orthorhombic VOCl in Pmmn, no. 59, (001) surface plane, Cl termination above V, from the bulk band edges; r²SCAN+U+rVV10; EA: 5.08 eV
monoclinic Ag2Al2TeS3 in C2, no. 5, (001) surface plane, S termination above Al, from the bulk band edges; r2SCAN meta-GGA; EA: 4.17 eV
tetragonal Ag2GaAlTe4 in I-4, no. 82, (001) surface plane, a half layer of AgGa termination above 2 Te, from the bulk band edges; r²SCAN+rVV10; EA: 3.99 eV
hexagonal Na2Nb2(P2O7)3 in P6_3/m, no. 176, (11-20) surface plane, 4 O termination above 2 O (out of P2O2), a half layer of O, 2 P (out of P2O2) and P4O, from the bulk band edges; r2SCAN meta-GGA; EA: 7.25 eV
monoclinic Ba2Ti3O8 in C2/m, no. 12, (100) surface plane, Ba termination above O, from the bulk band edges; r2SCAN meta-GGA; EA: -0.39 eV
monoclinic Ca2Ge3O8 in C2/m, no. 12, (110) surface plane, O termination above O and CaGe, from the bulk band edges; HSE06 hybrid DFT; EA: 3.03 eV
α-quartz GeO2 in P3_121, no. 152, (01-11) surface plane, O termination above GeO, from the bulk band edges; HSE06 hybrid DFT; EA: 5.63 eV
tetragonal Si2BAs in I-42d, no. 122, (112) surface plane, Si termination above Si and BAs, from the bulk band edges; HSE06 hybrid DFT; EA: 4.85 eV
trigonal CaZn2Sb2 in P-3m1, no. 164, (10-12) surface plane, a half layer of Ca termination above Zn, from the bulk band edges; HSE06 hybrid DFT; EA: 2.95 eV
tetragonal AgGaGeSe4 in I-4, no. 82, (110) surface plane, a half layer of Se termination above Ge, from the bulk band edges; HSE06 hybrid DFT; EA: 4.05 eV
Ag2AlBS4 in I-4, (110) surface, ending in S over AgB, from the bulk band edges; r2SCAN meta-GGA; EA: 3.51 eV
monoclinic ordered AgTe0.5S1.5 in Cc, no. 9, (010) surface plane, S termination above Ag and S, from the bulk band edges; HSE06 hybrid DFT; EA: 3.67 eV
orthorhombic CsSmMnSe3 in Cmcm, no. 63, (011) surface plane, Mn termination above Se, from the bulk band edges; r²SCAN+rVV10 (remark: 4f levels left out); EA: 3.06 eV
K2CoCl4 in P21/c, (010) surface, ending in Cl over KCl, from the bulk band edges; r²SCAN+U+rVV10; EA: 3.37 eV
B1 CdS, (111) surface plane, a half layer of S termination above Cd, from the bulk band edges; HSE06 hybrid DFT; EA: 5.87 eV; vs measured: CdS (P63mc): electron affinity 4.8 eV (single crystal, photoemission)
monoclinic GdTa3O9 in C2/m, no. 12, (100) surface plane, 2 Ta termination above O, from the bulk band edges; r2SCAN meta-GGA; EA: 3.55 eV